First-principles data

crystal & space group & case & theory & result & measured \\
\hline
orthorhombic TaNbFe$_2$B$_2$ & Amm2, orthorhombic & neutral B vacancy (site 1 of 2), supercell of 30 atoms & GGA-PBEsol & density of states N(E) averaged over approximately E$_F$ ± 0.4 eV 0.510 states/eV per atom; degree of spin polarisation around E$_F$ -6.47 %; net μ$_{spin}$ per cell 18.47 Bohr magnetons; maximum local spin moment 2.113 Bohr magnetons & - \\
Ti2Ni & Fd-3m & Bi substituting for Ti (14-fold site), 1 in 16 & r²SCAN & density of states N(E) averaged over approximately E$_F$ ± 0.4 eV 1.175 states/eV per atom & - \\
Cu3Au-type Mn$_3$Ge & - & - & rMS-RPBEl & density of states N(E) averaged over approximately E$_F$ ± 0.4 eV 0.872 states/eV per atom; degree of spin polarisation around E$_F$ -45.53 %; maximum local spin moment 2.417 Bohr magnetons & ordered moment = 0.87 μB (powder, for Mn, saturation magnetisation per Mn) \\
hexagonal Ca$_5$Ir$_3$O$_{12}$ & P$\bar{6}$2m, hexagonal & Cl on the O site (4-fold site), 1 out of 24 & GGA-PBEsol & density of states N(E) averaged over approximately E$_F$ ± 0.4 eV 0.513 states/eV per atom & - \\